First-principles data

1. In₂Ga₂PAs₃ in F-43m, no. 216: r²SCAN energy relative to the Cmm2 order 13.38 meV/atom
2. Ta₆CrMo₅ in Immm, no. 71, (010) biaxial strain, ε∥ = +3%, ε⊥ = 0: r²SCAN density of states within about 0.4 eV of the Fermi level 0.888 states/eV per atom, mean in-plane stress, positive in tension 14.16 GPa
3. NbMoB₂ in Amm2, no. 38: SevenNet-0 (machine-learned potential) volume 11 Å³/atom
4. Mg₃SnSe₂Te₂ in R3m, no. 160, under biaxial strain of -1.2% in the (11-20) plane: r²SCAN calculated band gap 0.5 eV
5. MoCo4Al5 in P4/mmm: MACE-MPA-0 (machine-learned potential) elastic constant C44 123.0 GPa, Poisson's ratio (Hill average) 0.282, longitudinal speed of sound in a polycrystal 6.785 km/s, transverse speed of sound in a polycrystal 3.740 km/s, elastic Debye temperature 538.1 K
6. Mg4IrAuIn2 in P-6m2: vdW-DF3-opt1 volume 20 Å³/atom
7. Pt₂Sn₃ in P2₁/m, no. 11: PBEsol density of states within about 0.2 eV of the Fermi level 0.337 states/eV per atom
8. ScIrCo₂ in P4/mmm, no. 123, with the lattice vectors of ScIrRh₂: HSEsol density of states within about 0.2 eV of the Fermi level 0.387 states/eV per atom, spin polarisation near the Fermi level -54.27 %, largest spin moment on one atom 1.993 μB
9. Cs3Rb3Bi2 in P3m1, +1.6% biaxial strain in the (0001) plane, other dimensions held: r²SCAN energy relative to the unstrained cell 1.978 meV/atom, mean in-plane stress, positive in tension 0.369 GPa
10. Ga₂Al₄As₅P in P3m1, no. 156: PET-OMat-S (machine-learned potential) shear modulus (Hill average) 40.25 GPa, Young's modulus (Hill average) 100.3 GPa, elastic constant C11 124.1 GPa, elastic constant C12 43.39 GPa, elastic constant C13 28.70 GPa, elastic constant C33 142.1 GPa
11. Au₆Cu₂Zn in Fmmm, no. 69: optB88-vdW volume 16 Å³/atom
12. VFeGa in I4mm: r²SCAN lattice constant a 2.848 Å, lattice constant c 9.058 Å, density 7.979 g/cm³, mean distance to the nearest neighbour 2.441 Å
13. BaMnOsO₆ in P312, no. 149, under biaxial strain of -3% in the (0001) plane: PBEsol largest spin moment on one atom 2.399 μB
14. Al2TeSe4 in C2/m, on the lattice of Ga2TeSe4: rVV10 calculated band gap 1.1 eV
15. Sc₅CoGa₄ in P4/mmm, no. 123, under biaxial strain of -1% in the (001) plane: PBEsol+SOC calculated band gap 0.0 eV
16. H4NiO2I2 in Pmna, at 2.5 GPa: LDA+U volume 13 Å³/atom
17. ZnPbSi₄N₂ in P-6m2, no. 187: r2SCAN+rVV10 density of states within about 0.2 eV of the Fermi level 0.360 states/eV per atom
18. Hg3ZnS2Se2 in Cmm2: MS2 formation energy -0.3 eV/atom
19. SiGe in P-4m2, no. 115, under biaxial strain of +0.5% in the (100) plane: PET-OMat-S (machine-learned potential) energy relative to the unstrained cell 0.529 meV/atom, mean in-plane stress, positive in tension 0.802 GPa
20. AgInSe2 in Pmn21: PBEsol volume 28 Å³/atom [expt.: AgInSe2 (I-42d): volume = 27.00 Å³/atom (diffraction)]
21. C₃H₂₀N₄S₁₀ in Fmm2, no. 42, external pressure of 0.5 GPa: r2SCAN+rVV10 volume 13 Å³/atom
22. RuCoNi₂Si₈ in R-3m, no. 166, external pressure of 6 GPa: HISS density of states within about 0.4 eV of the Fermi level 0.189 states/eV per atom
23. zinc telluride (ZnTe) in P6₄22, no. 181, under biaxial strain of -3% in the (10-10) plane: bond-order (force field) volume 24 Å³/atom [expt.: unstrained ZnTe (F-43m): volume = 28.08 Å³/atom (diffraction)]
24. Zr₃TaAl₂C₂ in P-3m1, no. 164: PET-MAD-S 1.6 (machine-learned potential) (remark: without LO-TO splitting) highest zone-center phonon 597 cm-1